## TaMo2 (P4/mmm)
DFT-LDA results
volume: 15.6 Å³ per atom

## BaYSe2F (P4/mmm)
r2SCAN meta-GGA results
volume: 27.2 Å³ per atom

## Ti2Co3NiAl6 (I4mm), at 6 GPa
r2SCAN meta-GGA results
volume: 12.5 Å³ per atom

## TaAu2 (I4/mmm)
TM results
volume: 17.0 Å³ per atom

## Ca2InSn (P4/mmm)
HSE06 hybrid DFT results
volume: 27.9 Å³ per atom

## NiPd3Si8 (Pm-3m)
DFT-LDA results
volume: 14.9 Å³ per atom

## AuIn2 (I4/mcm)
TM results
volume: 21.5 Å³ per atom
experiment: AuIn2 (Fm-3m): volume = 22.91 Å³/atom (diffraction)

## PdMgF6 (R-3)
DFT-LDA results
volume: 11.2 Å³ per atom
experiment: volume = 12.06 Å³/atom (diffraction)

## Ag2CuSnS4 (Fmm2)
BEEF-vdW results
volume: 23.3 Å³ per atom

## Ta4Co7Rh (P-1)
SevenNet-0 (machine-learned potential) results
volume: 13.1 Å³ per atom

## CaCdSi (Cmcm)
DFT (PBEsol) results
volume: 22.5 Å³ per atom

## SbTe3 (P4/mmm)
PET-MAD-S 1.6 (machine-learned potential) results
volume: 31.8 Å³ per atom

## ZrPt (Pmma)
DFT (PBEsol) results
volume: 17.7 Å³ per atom
experiment: ZrPt (Pm-3m): volume = 18.13 Å³/atom (diffraction)

## HfTiMnRu (P4mm)
DFT (PBEsol) results
volume: 14.7 Å³ per atom

## ZrSnS2Se2 (P-3m1)
BEEF-vdW results
volume: 26.7 Å³ per atom

## ordered MgS0.8Te0.2 (I-4m2)
SG4 results
volume: 24.3 Å³ per atom